First-principles data

Crystal  Space group  Case  Method  Remark  Result  measured
Na2La2Ti3O10  I4/mmm  +4.5% biaxial strain in the (001) plane  PBEsol  -  CBM effective mass 0.65 m₀  -
CdZnBr₄  -  free-standing 2D crystal  PBEsol  -  CBM effective mass 0.34 m₀  -
Ga₂AlAs₃  No. 44  ε_[010] = -0.8%, uniaxial  GFN1-xTB (tight binding)  -  E(ε) − E(0) 0.379 meV per atom; uniaxial tensile stress (negative in compression) -0.664 GPa  -
YInAlN₃  No. 164  P3̄m1-type order, 33% pairs of dissimilar atoms  PBE0  -  theoretical electronic band gap 3.13 eV  -
BiInH₆  No. 123  P4/mmm-type order, 33% pairs of dissimilar atoms  MACE-MPA-0 (machine-learned potential)  -  cell volume per atom 16.3 A^3/atom  -
B₂NP  No. 187  -  LDA (VWN)  -  theoretical direct gap E_g,dir 0.395 eV  -
IrPtO₄  No. 164  -  PBE+D3(BJ)  -  cell volume per atom 11.9 A^3/atom  -
silicon  No. 194  -  PBE  -  density of states within about 0.2 eV of the Fermi energy 0.406 states/eV per atom  -
strontium titanate  No. 99  -  PBE  -  theoretical direct gap E_g,dir 2.326 eV  SrTiO3 (Pm-3m): smallest direct gap = 3.85 eV (spectroscopic ellipsometry at room temperature)
beta-tin nitride  -  -  PBEsol  doubtful: it includes the strain energy of another functional's geometry  formation energy from the elements 0.22 eV/atom  -
wurtzite aluminum arsenide  No. 186  -  PBE  -  lowest zone-center optical phonon frequency (negative if imaginary) 70.77 1/cm; direction-averaged optical dielectric constant 9.488; polarization-averaged long-wavelength refractive index 3.080  AlAs (F-43m): refractive index = 3 (at 900 nm); AlAs (sphalerite, F-43m): electronic permittivity = 8.16 (extrapolated to high frequency)
In₃P₂As  No. 119  -  PBE0  -  theoretical electronic band gap 1.37 eV  -
WSSe  Pm  -3.6% biaxial strain in the (001) plane  PBE+D3(BJ)  doubtful  direction-averaged optical dielectric constant 12.57; polarization-averaged long-wavelength refractive index 3.545  -
Gd2Ag3Cd8  I-42m  -  PBE+U  -  formation energy from the elements -0.12 eV/atom  -
layered Li₂MnO₃  No. 12  uniaxially strained by +1.6% along [010], zero transverse strain  CHGNet 0.3.0 (machine-learned potential)  -  E(ε) − E(0) 1.215 meV per atom; uniaxial tensile stress (negative in compression) 2.737 GPa  -
YScInN₃  No. 12  under an applied pressure of 12 GPa  r2SCAN  -  theoretical electronic band gap 1.48 eV  -
HfZrSi₂O₈  No. 119  uniaxially strained by +3% along [001], zero transverse strain  HSE06@PBE  -  theoretical direct gap E_g,dir 7.058 eV  -
α-SnO  P4/nmm  -  PBE+D3(BJ)  -  cell volume per atom 17.5 A^3/atom  volume = 17.48 Å³/atom (diffraction)
NbZn  No. 123  -  PET-MAD-S 1.6 (machine-learned potential)  -  single-crystal elastic constant C11 216.4 GPa; single-crystal elastic constant C12 80.21 GPa; single-crystal elastic constant C13 128.5 GPa; single-crystal elastic constant C33 203.7 GPa; single-crystal elastic constant C44 122.1 GPa  -
Y₃ScSi₆N₈O₆  No. 8  ε_[100] = +0.5%, uniaxial  SevenNet-0 (machine-learned potential)  -  E(ε) − E(0) 0.221 meV per atom; uniaxial tensile stress (negative in compression) 1.196 GPa  -
SbNbSe₄  No. 187  -  rVV10  -  density of states within about 0.2 eV of the Fermi energy 0.828 states/eV per atom; Voigt–Reuss–Hill shear modulus 9.26 GPa; modulus of elasticity (Hill average) 25.70 GPa; single-crystal elastic constant C11 94.13 GPa; single-crystal elastic constant C12 37.31 GPa; single-crystal elastic constant C13 18.60 GPa  -
rhombohedral BaTiO3  R3m  -  PBEsol+U  -  relative energy vs. the P4mm polymorph -0.15 meV per atom  -
PdPtAsI  P3m1  -  PBE  -  cell volume per atom 21.8 A^3/atom  -
RuCo  No. 156  +2% biaxial strain parallel to (0001), zero out-of-plane strain  PBEsol  -  net magnetization 0.58 Bohr magnetons per atom  -
CoAl  R-3m  C2/m order  LDA  doubtful: it includes the strain energy of another functional's geometry  energy relative to the ordered R3̄m structure -0.141 meV per atom  -
AuCuSn₂  No. 164  ε_[11̄00] = +1.5%, uniaxial  PET-OMAD-S (machine-learned potential)  -  cell volume per atom 20.4 A^3/atom  -
AlVC₂  No. 156  -  PET-OMat-S (machine-learned potential)  -  cell volume per atom 10.8 A^3/atom  -
PbGeMoO₆  No. 149  -  PBE  -  theoretical direct gap E_g,dir 0.716 eV  -
WZ indium phosphide  -  -  PBEsol  -  Debye temperature derived from elastic moduli 293.5 K  InP (cubic, F-43m): Debye temperature = 420 K (300 K)
ScInN₂  No. 33  -  LDA  doubtful  orientationally averaged effective hole mass (harmonic average) 2.908 m₀  -
Ti2SiGe  Pmma  +2% biaxial strain in the (010) plane  r2SCAN  -  longest Ge bond length in the first coordination shell 2.629 Å; (010) out-of-plane strain -2.517 %  -
PbMgS₂  No. 8  -  rev-vdW-DF2  -  mass density 5.137 g/cm³; mean nearest-neighbor separation 2.548 Å; lattice parameter a 11.92 Å; lattice parameter b 3.918 Å; c 4.093 Å; lattice angle β of the conventional cell 90.09 degrees  -